Compound	Space group	Case	Functional	Result	experiment
cubic OsSi	Pm-3m	-	LAK	Drude plasma energy ħω_p averaged over directions 6.115 eV; directionally averaged resistivity–mean free path product 16.31 10⁻¹⁶ Ω m²	-
trigonal Mo4SSe5Te2	P3m1	+1.6% biaxial strain in the (0001) plane, other dimensions held	PBE0@PBE	theoretical direct band gap 2.103 eV	-
tetragonal Cd3SeTe2	I-4m2	-	PBEsol	conduction-band effective mass 0.05 mₑ	-
WMoReS6	-	sheet, -2.4% uniaxial strain in its plane, at right angles to a shortest lattice vector	PBEsol	vacuum work function 4.08 eV	-
monoclinic Au2GeS3	Cc	-	PBEsol	a 6.738 Å; unit-cell edge length b 11.94 Å; unit cell dimension c 6.655 Å; ρ 7.225 g/cm3; average nearest-neighbor distance 2.274 Å; conventional unit cell angle β 105.0 degrees	-
orthorhombic Pd3Rb2Te4	Fddd	-	MACE-MPA-0 (machine-learned potential)	bulk modulus B 18 GPa	-
Ge2SSe	-	two-dimensional (2D) nanosheet, +1% biaxial strain in its plane	PBEsol	elastic strain energy 1.254 meV per atom; average in-plane stress (tensile positive) 0.657 N/m	-
tetragonal GaLaCaO4	I4mm	-	PBE	V/N 13.1 Å³ per atom	GaLaCaO4 (Pna21): volume 15.49 Å³/atom (diffraction)
PbAs2O6	P-31m	on the lattice of HgAs2O6	PBEsol	G_VRH 70.19 GPa; Hill Young's modulus EH 186.2 GPa; elastic stiffness c11 356.4 GPa; elastic stiffness c12 173.0 GPa; elastic stiffness c13 126.6 GPa	-
ZrSnSe4	P-3m1	-	r2SCAN+rVV10	theoretical direct band gap 1.269 eV	-
trigonal GaScYN3	P3m1	-	PET-MAD-S 1.6 (machine-learned potential)	lowest Γ-point phonon frequency excluding acoustic modes (imaginary reported as negative) 88.74 1/cm	-
Pb2SeTe	R-3m	-	PBEsol	theoretical Eg 0.39 eV	PbSe0.5Te0.5 (alloy, Fm-3m): band gap 0.3 eV (300 K, optical gap)
monoclinic ReMoTe4	C2/m	-2.4% uniaxial strain along [010]	rev-vdW-DF2	V/N 25.4 Å³ per atom	-
trigonal SnGe	P-3m1	-	LDA	density of electronic states g(E) within roughly 0.2 eV on either side of the Fermi level 0.053 states/eV per atom	-
orthorhombic MnSiN2	Pna21	+0.5% biaxial strain in the (010) plane	PBEsol	magnetization M 0.00 μ_B/atom	-
delta-MoN	P63mc	-1% biaxial strain in the (0001) plane	PET-OMAD-S (machine-learned potential)	V/N 9.7 Å³ per atom	unstrained MoN (P63mc): volume 10.01 Å³/atom (diffraction)
hexagonal Co2Ge	P63/mmc	at 6 GPa	LDA	density of electronic states g(E) within roughly 0.2 eV on either side of the Fermi level 1.081 states/eV per atom	-
Ga3AsP2O12	C2	-1.6% biaxial strain in the (001) plane	r2SCAN	theoretical Eg 4.55 eV	-
trigonal Hf4S7Se	P3m1	-	MACE-MPA-0+D3(BJ) (machine-learned potential)	elastic stiffness c44 8.87 GPa; Poisson's ratio νH in the Hill approximation 0.251	-
rhombohedral AlCu2Ni	R-3m	+1.5% uniaxial strain along [0001]	EAM (force field)	V/N 12.9 Å³ per atom	-
tetragonal ZnAuMn2	P4/mmm	+2% uniaxial strain along [110], other dimensions held	PBEsol	magnetization M 0.00 μ_B/atom	-
monoclinic ZrHfSi2O8	P2/m	on the lattice of HfZrTi2O8	PBE	average nearest-neighbor distance 1.981 Å; mean distance between the silicon site and the 8 closest atoms 2.103 Å	-
InAlP2	P3m1	-	MS2	conduction-band effective mass 0.36 mₑ	-
hexagonal InScO3	P63/mmc	-	LDA	conduction-band effective mass 0.35 mₑ	-